| compound | symmetry | case | theory | result | measured |
|---|---|---|---|---|---|
| Ge2Si2Sn | R3m | - | PBE | cell parameter a 4.073 Å; lattice constant c 51.13 Å; D_calc 4.342 g cm⁻³; mean NN distance 2.480 Å; shortest Sn–neighbor distance in the first coordination shell 2.607 Å; largest Sn–ligand distance in the first coordination shell 2.750 Å | - |
| Hf3CoRu2B3 | Amm2 | - | PBEsol | cell parameter a 3.191 Å; b 11.07 Å; lattice constant c 6.267 Å; D_calc 12.44 g cm⁻³; mean NN distance 2.341 Å; shortest Hf–neighbor distance in the first coordination shell 2.479 Å | - |
| La2O6ScTi | Fm-3m | - | PBEsol | cell parameter a 7.934 Å; D_calc 6.206 g cm⁻³; mean NN distance 2.122 Å | - |
| CGe4PbSi4 | R3m | at 3 GPa | LDA | cell parameter a 3.440 Å; lattice constant c 55.20 Å; D_calc 5.478 g cm⁻³; mean NN distance 2.258 Å; average nearest-neighbor distance at the 4-coordinate Pb site 3.159 Å | - |
| LaLuO3 | P3m1 | -2.4% biaxial strain in the (0001) plane | PBE | cell parameter a 3.674 Å; lattice constant c 6.152 Å; D_calc 8.357 g cm⁻³; mean NN distance 2.272 Å; relative change in the (0001) interplanar spacing 2.605 % | - |
| GaLuSn | Imma | at 1.5 GPa | PBE | cell parameter a 5.254 Å; b 6.585 Å; lattice constant c 7.876 Å; D_calc 8.857 g cm⁻³; mean NN distance 2.875 Å; shortest Sn–neighbor distance in the first coordination shell 2.883 Å | - |
| β-GaN | - | +0.5% uniaxial deformation along [111] | PBEsol | cell parameter a 4.501 Å; D_calc 6.098 g cm⁻³; mean NN distance 1.948 Å; shortest Ga–neighbor distance in the first coordination shell 1.948 Å; largest Ga–ligand distance in the first coordination shell 1.952 Å; strain averaged over the two transverse directions -0.087 % | unstrained GaN (cubic (c-GaN), F-43m): a = 4.511 Å (300 K); unstrained GaN (zincblende, F-43m): density = 6.095 g/cm³ |
| O2Si | I-4 | - | PBE | cell parameter a 8.844 Å; lattice constant c 5.086 Å; D_calc 2.006 g cm⁻³; mean NN distance 1.624 Å; shortest O–neighbor distance in the first coordination shell 1.622 Å; largest O–ligand distance in the first coordination shell 1.628 Å | O2Si (amorphous, fused quartz glass): density = 2.2 g/cm³ (293 K) |
| Ge5N8Si | F-43m | (111) biaxial strain, ε = +1% | PBE | cell parameter a 8.271 Å; D_calc 5.908 g cm⁻³; mean NN distance 1.909 Å; shortest N–neighbor distance in the first coordination shell 1.827 Å; largest N–ligand distance in the first coordination shell 2.042 Å; relative change in the (111) interplanar spacing -0.277 % | - |
| BiLi4Nb2O12Ta | R3 | +1.5% uniaxial deformation along [0001] | PBEsol | cell parameter a 5.154 Å; lattice constant c 28.22 Å; D_calc 6.104 g cm⁻³; mean NN distance 1.951 Å; shortest Li–neighbor distance in the first coordination shell 1.958 Å; largest Li–ligand distance in the first coordination shell 2.255 Å | - |
| SnSi3Ge4 | Amm2 | - | PBE | cell parameter a 4.065 Å; b 8.149 Å; lattice constant c 11.54 Å; D_calc 4.289 g cm⁻³; mean NN distance 2.457 Å | - |
| CeGa2Pd2 | P4/nmm | (110) biaxial strain, ε = -1.5% | PBEsol | cell parameter a 4.224 Å; lattice constant c 10.30 Å; D_calc 8.909 g cm⁻³; mean NN distance 2.609 Å; shortest Pd–neighbor distance in the first coordination shell 2.444 Å; largest Pd–ligand distance in the first coordination shell 2.517 Å | unstrained CeGa2Pd2 (P4/nmm): a = 4.425, c = 9.845 Å (polycrystal, 295 K, powder XRD) |